| Crystal | Symmetry | System | Method | Remark | Result | measured |
|---|---|---|---|---|---|---|
| Mg2In3AlO8 | R-3m | - | MACE-MPA-0 (machine-learned potential) | - | bulk modulus 140 GPa | - |
| KMnS$_{2}$ (001) surface | #15 | 4.9 Å thick film | revPBE | - | largest spin moment on one atom 3.853 μB | - |
| TiV$_{2}$NbO$_{8}$ | #47 | - | PBE+U | - | net moment 0.23 μB/atom | - |
| ZB InP | - | Cd atom occupying an In lattice site, substituted fraction x = 1/16 | PET-OMAD-S (machine-learned potential) | - | substitution energy 0.70 eV | - |
| cubic BaSnO3 | Pm-3m | Tl substituting for Ba, 1 in 8 | DFT-PBE | - | net spin moment of the cell 0.926 μB; largest spin moment on one atom 0.263 μB | - |
| 2H-Si$_{0.5}$Ge$_{0.5}$ | - | - | DFT-r2SCAN | - | elastic constant C44 51.01 GPa; Poisson's ratio (Hill average) 0.198; longitudinal speed of sound in a polycrystal 6.569 km/s; transverse speed of sound in a polycrystal 4.030 km/s; elastic Debye temperature 477.8 K | - |
| MoPtNi | #44 | - | DFT-PBEsol | - | density of states within about 0.4 eV of the Fermi level 0.674 states/eV per atom | - |
| BaGe$_{5}$ (110) surface | #74 | 4.2 Å thick film | DFT-PBEsol | - | surface energy 0.50 J/m2 | - |
| MnFeCo | I4mm | Au substituting for Co, 11.1% Au | DFT-PBEsol | doubtful | density of states within about 0.4 eV of the Fermi level 1.394 states/eV per atom; spin polarisation near the Fermi level -14.07 %; net spin moment of the cell 8.363 μB; largest spin moment on one atom 1.704 μB | - |
| ordered Hg$_{0.5}$Zn$_{0.5}$Se | #156 | Bi atom occupying a Se lattice site (next to 3 Hg and 1 Zn), substituted fraction x = 1/16 | DFT-PBEsol | doubtful: the moment doesn't fit the electron count, so bands are partly filled on this k-mesh | net spin moment of the cell 0.669 μB; largest spin moment on one atom 0.145 μB | - |
| Ag5In3 | P-3m1 | Zn substituting for Ag (site 2 of 3), 1 in 20 | DFT-PBE | - | density of states within about 0.4 eV of the Fermi level 0.339 states/eV per atom | - |
| Cu$_{2}$As | #129 | - | PET-OMat-S (machine-learned potential) | - | volume 14.3 Å³/atom | volume 14.21 Å³/atom (diffraction) |
| rock salt MgTe (001) surface | - | 14.9 Å thick film | DFT-PBE | - | ionization energy 4.95 eV | - |
| PdPtCu$_{6}$ | #225 | - | DFT-PBEsol | - | energy of formation -0.11 eV/atom | - |
| trigonal Te (10-11) surface | - | 18.9 Å thick film | DFT-PBEsol | doubtful: the cells may differ in a second way, such as a distortion that only some of them made, so their differences needn't come from the stated change | surface energy 0.31 J/m2 | - |
| rock salt RbH | #225 | - | SevenNet-0 (machine-learned potential) | - | volume 28.2 Å³/atom | volume 27.35 Å³/atom (298 K, diffraction) |
| PdPtSe$_{2}$S$_{2}$ | #2 | - | MACE-MPA-0 (machine-learned potential) | doubtful: it relaxed to a cell whose proportions differ from the given one's by over 8% | transverse speed of sound in a polycrystal 1.648 km/s; elastic Debye temperature 186.8 K | - |
| ordered AlP$_{0.75}$As$_{0.25}$ | #6 | neutral P vacancy (site 1 of 3), 32 atoms per supercell | DFT (LDA) | doubtful: the moment doesn't fit the electron count, so bands are partly filled on this k-mesh | calculated widest gap near the Fermi level 0.944 eV; calculated gap between filled and empty levels 0.000 eV | - |
| ordered LiCaSb$_{0.25}$P$_{0.25}$As$_{0.5}$ | #42 | - | DFT-PBE | - | mean distance from Sb to its 3 nearest neighbours 2.632 Å | - |
| HfTiN2 | P-6m2 | - | DFT-PBEsol | - | lattice constant a 3.030 Å; lattice constant c 5.224 Å; density 10.17 g/cm³; mean distance to the nearest neighbour 2.168 Å; shortest distance between two atoms 2.152 Å | - |
| ZrSiN$_{2}$O | #8 | - | DFT-PBEsol | - | mean distance from Zr to its 4 nearest neighbours 2.065 Å | - |
| zinc blende BP (110) surface | - | 11.2 Å thick film | DFT-HSE06 | - | calculated band gap 1.03 eV | bulk BP (F-43m): band gap 2.0 eV (298 K) |
| Te2Se | C2 | (100) surface, 18.0 Å film | PBE+D3 | - | surface energy 0.33 J/m2 | - |
| zinc blende HgSe (110) surface | #216 | 8.7 Å thick film | DFT-PBEsol | - | ionization energy 5.29 eV | HgSe (F-43m): ionisation energy 5.8 eV (photoelectric threshold) |
| ordered Hf$_{0.5}$Ti$_{0.5}$SeTe | #10 | - | r²SCAN+rVV10 | doubtful: it includes the strain energy of another functional's geometry | energy of formation -1.14 eV/atom | - |
| NbNBr | #156 | - | DFT (LDA) | - | density of states within about 0.4 eV of the Fermi level 0.456 states/eV per atom | - |
| face-centered cubic Ti (110) surface | - | 4.3 Å thick film | DFT-PBEsol | - | work function 3.48 eV | Ti (hcp, P63/mmc): work function 4.17 eV (298.15 K) |
| InGa$_{5}$Te$_{5}$Se | #8 | - | MACE-MPA-0+D3(BJ) (machine-learned potential) | without LO-TO splitting | top optical phonon 248 cm-1 | - |
| C (111) surface | #227 | H-capped slab of thickness 12.3 Å | DFT-PBEsol | - | electron affinity 0.80 eV | - |
| K$_{2}$AuSb | #63 | - | PET-MAD-S 1.6 (machine-learned potential) | - | volume 34.0 Å³/atom | - |
| Ge2NCl | Pmn21 | sheet, 1 layer | rev-vdW-DF2 | - | electron affinity 4.73 eV | - |
| NbMoCN (11-20) surface | #156 | 4.4 Å thick film | DFT-PBE | - | surface energy 2.57 J/m2 | - |